DFT results

tin tungsten oxide (Sn3WO8) (Immm) was studied in PBEsol, where its volume equals 12.3 Å³/atom.
As measured, unstrained ZrTe (P-6m2) has a volume of 23.68 Å³/atom (diffraction). zirconium telluride (ZrTe) (P-6m2) (-2.4% [0001] uniaxial strain) was studied in r2SCAN+SOC, where its volume equals 24.1 Å³/atom.
In experiments on RbH (Fm-3m), the volume is 27.35 Å³/atom (298 K, diffraction). rock-salt RbH (Fm-3m) was studied in PBEsol, where its volume equals 26.0 Å³/atom.
gamma-MoC (at a pressure of 20 GPa) was studied in r2SCAN, where its volume equals 9.8 Å³/atom.
In experiments on BAsO4 (I-4) at ambient pressure, the volume is 11.26 Å³/atom (diffraction). cristobalite-type BAsO4 (at a pressure of 10 GPa) was studied in PET-OMat-S (machine-learned potential), where its volume equals 10.4 Å³/atom.
In the lab, TlSbO3 (P6322) shows a volume of 17.40 Å³/atom (diffraction). TlSbO3 (R-3) was studied in PBEsol, where its volume equals 17.8 Å³/atom.
Within LDA, B2NAs (P-4m2) (at a pressure of 3 GPa) is found to have a volume of 9.1 Å³/atom.
Within PBE, intermetallic PtCuAl2 (P4/mmm) is found to have a volume of 14.1 Å³/atom.
TiSi (Fm-3m) was studied in PET-OMAD-S (machine-learned potential), where its volume equals 15.9 Å³/atom.
Within PBE, VTaNbC3 (I4mm) is found to have a volume of 10.6 Å³/atom.
Experimentally, SiC (F-43m) at ambient pressure has a volume of 10.35 Å³/atom (diffraction). Within PET-OMat-S (machine-learned potential), 3C-SiC (F-43m) (at 6 GPa) is found to have a volume of 10.2 Å³/atom.
yttrium indium nitride (YInN2) (P-4m2) was studied in PBEsol, where its volume equals 16.6 Å³/atom.